DFT results

Ti5NbN6 [C2/m, no. 12]; DFT (PBE); density of states within about 0.4 eV of the Fermi level 0.415 states/eV per atom
Co3Ge2 [P-6m2, no. 187], +1.5% uniaxial strain along [0001]; DFT (PBE); density of states within about 0.2 eV of the Fermi level 0.895 states/eV per atom; spin polarisation near the Fermi level -30.38 %; largest spin moment on one atom 0.838 μB
CuAu-ordered Ga0.5Al0.5N, -1% biaxial strain in the (110) plane; GLLB-SC; calculated band gap 4.3 eV
LaYO3 [P3m1, no. 156], at 10 GPa; GW (G₀W₀@PBE); calculated band gap 5.7 eV
rock salt RbCl [Fm-3m, no. 225]; DFT (PBE); volume 37 Å³ per atom [experimental value: volume 35.60 Å³/atom (diffraction)]
Li2NiMn3O8 [R-3m], -0.5% biaxial strain in the (0001) plane; LDA+U (remark: not the ground state; doubtful: it includes the strain energy of another functional's geometry); energy relative to the unstrained cell -2.218 meV/atom
LiPd [P-6m2, no. 187], +3% biaxial strain in the (10-10) plane; DFT (PBE); calculated band gap 0.0 eV
H4CoO2BrCl [Cm, no. 8], spins alternating (110) planes; HSE06 hybrid DFT; calculated smallest direct gap 4.213 eV; largest spin moment on one atom 2.706 μB
Ca3BAsO3 [P63/mmc, no. 194]; MACE-MPA-0 (machine-learned potential); volume 17 Å³ per atom
ordered Sn0.875Si0.125C [P3m1, no. 156], on the lattice of Ge7SiC8; rev-vdW-DF2; mean distance to the nearest neighbour 1.963 Å; mean distance from the Sn site to its first shell of neighbours 2.063 Å
tetradymite-type Sb2SeTe2, -1% biaxial strain in the (0001) plane; DFT-LDA; volume 29 Å³ per atom [experimental value: unstrained Sb2SeTe2 (R-3m): volume 30.32 Å³/atom (302 K, diffraction)]
AuAsSSe [R3m], at 3 GPa; DFT (PBEsol); hole mass (harmonic mean over directions) 0.499 m_e
SbNbO4 [Pnna, no. 52]; DFT (PBE); volume 14 Å³ per atom [experimental value: SbNbO4 (Pna21): volume 13.47 Å³/atom (diffraction)]
MgScYO4 [Aem2, no. 39], at 6 GPa; DFT (PBE); longest distance from O to its first shell of neighbours 2.236 Å; change in volume -5.842 %
hexagonal GaN, +1% biaxial strain in the (0001) plane; DFT (PBE); mean electronic relative permittivity 5.846; long-wavelength refractive index (mean over directions) 2.418 [experimental value: unstrained GaN (P63mc): electronic permittivity 5.35; unstrained GaN (wurtzite, P63mc): refractive index 2.3 (at 1550 nm)]
Mg3Sb2P4 [P-43m, no. 215], +3.6% biaxial strain in the (001) plane; DFT (PBEsol) (remark: doubtful); energy relative to the unstrained cell 12.20 meV/atom
KLaZr2O6 [P4/mmm, no. 123]; r2SCAN meta-GGA (remark: doubtful: it includes the strain energy of another functional's geometry); formation energy -3.5 eV per atom
LuYIn4Ga2 [Pmm2, no. 25]; r2SCAN meta-GGA (remark: doubtful: it includes the strain energy of another functional's geometry); formation energy -0.5 eV per atom
Cs3ZnCl5 [I4/mcm], +3% uniaxial strain along [110], other dimensions held; DFT (PBE); mean electron effective mass 0.43 electron masses
KCdI3 [Pm-3m, no. 221]; CHGNet 0.3.0 (machine-learned potential) (remark: without LO-TO splitting); highest zone-center phonon frequency 86 cm⁻¹
ordered AlP0.75As0.25 [Cm, no. 8], +3.6% biaxial strain in the (001) plane, other dimensions held; r2SCAN meta-GGA; calculated band gap 1.8 eV
SnSSe, two-dimensional crystal, +1.2% biaxial strain in its plane; HSE06 hybrid DFT (remark: doubtful); electron affinity 4.9 eV
CoCuSn [P63/mmc, no. 194]; DFT (PBEsol); density of states within about 0.2 eV of the Fermi level 0.694 states/eV per atom
ScGaO3 [R32, no. 155]; DFT-LDA; calculated band gap 3.8 eV